Cu2InAlS4 [I-42m], in the unit cell of Cu2GaAlS4
functional: r2SCAN
mean nearest-neighbor separation: 2.260 angstrom
average distance from the In site to its 4 nearest neighbors: 2.440 angstrom

Sr2BiI [R-3m]
functional: WC
volume per atom: 39.4 Å³ per atom

Hg2Zn4S3Se3 [P3m1]
functional: LDA
calculated lowest direct bandgap: 0.486 eV

Cs3Bi2Br9 [P-3m1], -1.5% biaxial strain in the (0001) plane
functional: DD-r2SCANH
calculated E_gap: 4.36 eV
observed: Cs3Bi2Br9 (P-3m1): band gap 2.54 eV (undoped)

Ra2YAsO6 [Fm-3m]
functional: BEEF-vdW
Debye temperature from elastic wave velocities: 428.8 K

potassium tantalate [Pm-3m], -2% strain applied along the [111] axis
functional: r2SCAN
calculated lowest direct bandgap: 3.152 eV
observed: unstrained KTaO3 (Pm-3m): smallest direct gap 4.35 eV (single crystal, spectroscopic ellipsometry)

Sc4BS3 [Cmmm]
functional: PBEsol
remark: without LO-TO splitting
maximum zone-center phonon frequency (no LO-TO splitting): 498 1/cm

Cd5HgSe2Te4 [C2]
functional: PET-MAD-S 1.6+D3(BJ) (machine-learned potential)
volume per atom: 32.5 Å³ per atom

YGeTe3 [P-31m], in the unit cell of ScGeTe3
functional: r2SCAN+D3(BJ)
wavenumber of the lowest-lying optical phonon at the Brillouin zone centre (negative if imaginary): 41.83 1/cm

MgPd2As [Fm-3m]
functional: PET-OMAD-S (machine-learned potential)
heat of formation: -0.50 eV per atom

MoZr3Nb2N6 [P-6m2]
functional: r2SCAN+SOC
density of states N(E) averaged over approximately EF ± 0.4 eV: 0.431 states/eV per atom

Ga5PAs4 [I-4m2], (001)-plane biaxial strain: +0.8%
functional: GFN1-xTB (tight binding)
wavenumber of the lowest-lying optical phonon at the Brillouin zone centre (negative if imaginary): 51.97 1/cm

MoSi2-type Ti2Pd, (110)-plane biaxial strain: +0.75%
functional: r2SCAN
volume per atom: 16.1 Å³ per atom
observed: unstrained Ti2Pd (I4/mmm): volume 16.00 Å³/atom (diffraction)

LaPtNiAl [R3m]
functional: HSE06
density of states N(E) averaged over approximately EF ± 0.2 eV: 0.467 states/eV per atom
mean Fermi velocity ⟨vF⟩: 5.490 10⁵ m/s

SrZrP2O8 [C2/m]
functional: PBEsol+U
remark: doubtful
hole effective mass (harmonic mean over directions): 5.415 m₀

Fr2MoOI5 [I4mm], -3% strain applied along the [110] axis
functional: PBEsol+U
remark: not the ground state
net magnetic moment μ: 0.11 Bohr magnetons per atom

MnPtNi4 [Cmmm], uniaxially strained by +1.5% along [100], zero transverse strain
functional: r2SCAN
net magnetic moment μ: 1.18 Bohr magnetons per atom

wurtzite BeSe [P63mc], +3% shear strain between [1-100] and [11-20]
functional: r2SCAN
strain energy Es: 2.741 meV per atom
τ: 1.693 GPa

BeAg2SiS4 [I-42m]
functional: BEEF-vdW
me*: 0.26 m₀

Ba2SSe [R-3m]
functional: HSE06
calculated E_gap: 2.96 eV

CaP4 [P21/c]
functional: PET-OMAD-S (machine-learned potential)
heat of formation: -0.50 eV per atom

KYRuH6 [F-43m]
functional: PBEsol
wavenumber of the lowest-lying optical phonon at the Brillouin zone centre (negative if imaginary): 124.4 1/cm
mean electronic dielectric constant ε∞: 5.405
direction-averaged n(0): 2.325
birefringence (ne − no): 0.000

Au2GaSb [R3m]
functional: MACE-MPA-0 (machine-learned potential)
remark: without LO-TO splitting
maximum zone-center phonon frequency (no LO-TO splitting): 119 1/cm

27R-silicon carbide [R3m], -2% strain applied along the [0001] axis
functional: PBEsol
strain energy Es: 7.044 meV per atom
σ (uniaxial, tension positive): -10.99 GPa

V2Zn5Pt [C222]
functional: HSE06
wavenumber of the lowest-lying optical phonon at the Brillouin zone centre (negative if imaginary): 11.53 1/cm

cobalt monoboride [P-6m2], in the unit cell of RuB
functional: r2SCAN
mean nearest-neighbor separation: 2.178 angstrom
average distance from the Co site to its 6 nearest neighbors: 2.178 angstrom

Cd2Zr3O8 [C2/m], -1.6% strain applied along the [001] axis
functional: PBEsol
strain energy Es: 1.972 meV per atom
σ (uniaxial, tension positive): -2.714 GPa

La2InGe [P4/mmm]
functional: HSE06
volume per atom: 28.2 Å³ per atom

Ru3NiAl4 [Pmmm]
functional: r2SCAN
electron-phonon mass enhancement parameter λ: 0.234
mean free path le of conduction electrons at room temperature: 14.08 nm

Y2PtAg [Fm-3m]
functional: r2SCAN
remark: doubtful: two programs disagree under PBEsol
electron-phonon mass enhancement parameter λ: 0.439

cubic perovskite strontium titanate
functional: PBEsol
mean electronic dielectric constant ε∞: 6.361
direction-averaged n(0): 2.522
birefringence (ne − no): 0.000
observed: electronic permittivity 5.2 (perovskite), refractive index 2.49; SrTiO3 (phase not stated): size of the birefringence 0.001 (single crystal, 99% 18O-substituted, ferroelectric, approximate low-temperature maximum, zero field, rotating analyzer)

AlB2-type CrB2 [P6/mmm]
functional: PBEsol
volume per atom: 7.4 Å³ per atom
observed: volume 7.82 Å³/atom (diffraction)